With r2SCAN+rVV10, we obtain for orthorhombic Co₂Se₂ICl (Pmm2) an atomic volume of 21.4 Å³/atom. Calculations on V2O5 (P21/m) with r2SCAN+rVV10 yield an atomic volume of 12.9 Å³/atom. In experiments on V2O5 (Pmmn), the volume is 12.91 Å³/atom (diffraction). With r2SCAN+rVV10, we obtain for B3 silver chloride an atomic volume of 26.2 Å³/atom. Measurements on AgCl (Fm-3m) find a volume of 21.33 Å³/atom (diffraction). With r2SCAN+rVV10, we obtain for tetragonal Ba₂KSbO (P4/mmm) an atomic volume of 30.2 Å³/atom. With r2SCAN+rVV10, we obtain for monoclinic HfCs₄SiP₄ (C2) an atomic volume of 33.8 Å³/atom. With r2SCAN, we obtain for tetragonal RhCaSi₂P (I4mm) an atomic volume of 16.8 Å³/atom. With r2SCAN+rVV10, we obtain for trigonal silver aluminum sulfide (AgAlS₂) (P3m1) an atomic volume of 18.1 Å³/atom. In experiments on AgAlS2 (P3m1), the volume is 18.14 Å³/atom (diffraction). With r2SCAN, we obtain for tetragonal AlGaIn₂P₄ (I4̄) an atomic volume of 22.9 Å³/atom. With r2SCAN+rVV10, we obtain for monoclinic AuCs₃Te₂ (C2/c) an atomic volume of 46.7 Å³/atom. With r2SCAN+rVV10, we obtain for rhombohedral Zr₂AgN₂I₂ (R3̄m) an atomic volume of 20.1 Å³/atom. Calculations on SrInPO4 (Pnma) with r2SCAN+rVV10 yield an atomic volume of 14.5 Å³/atom. With r2SCAN+rVV10, we obtain for orthorhombic lead bromide iodide (PbIBr) (Pnma) an atomic volume of 32.7 Å³/atom.